Formula & Symmetry & System & lab value & Functional & Remark & Result \\
\hline
LiBS₂ (lithium metathioborate) & I4̄2d & - & - & HSE & - & median optical transition energy 7.907 eV \\
AgAlGaS3Br & Pm & 2 + 2 superlattice & - & r²SCAN & - & cell volume per atom 23.8 A^3/atom \\
BaBi₂Cd₂H₂Sr & P4mm & superlattice with 1/1 periodicity & - & r²SCAN & doubtful & absorption index k at 589 nm 1.254 \\
cubic Laves phase Cr₂Nb & - & - & formation enthalpy -5 kcal/mol (298 K) & r²SCAN & - & formation energy per atom 0.16 eV per atom \\
InAsSSe2 & P3m1 & - & - & rev-vdW-DF2 & - & effective mass of electrons 0.18 m_e \\
Ba3SrCa4Sn2Si2 & P1 & 2 + 2 superlattice & - & PET-OMat-S (machine-learned potential) & - & cell volume per atom 35.0 A^3/atom \\
BaBiCu & P6₃/mmc & - & volume 30.43 Å³/atom (diffraction) & GGA-PBEsol & - & cell volume per atom 29.9 A^3/atom \\
Cu₄GdSc & Pmma & superlattice with 1/1 periodicity & - & r²SCAN & - & cell volume per atom 16.6 A^3/atom \\
NTaW & P4/nmm & - & - & r²SCAN & - & N(E) within ~0.4 eV of E_F 0.255 states/eV per atom \\
CuNi₂Sn & Amm2 & - & - & r²SCAN & - & N(E) within ~0.4 eV of E_F 0.554 states/eV per atom \\
Co₂MgSi₂Zn₃ & P3m1 & - & - & GGA-PBEsol & - & formation energy per atom -0.29 eV per atom \\
VSe2H & - & sheet, two layers, parallel, Se over V & - & DFT-LDA & - & VBM depth below vacuum 5.63 eV \\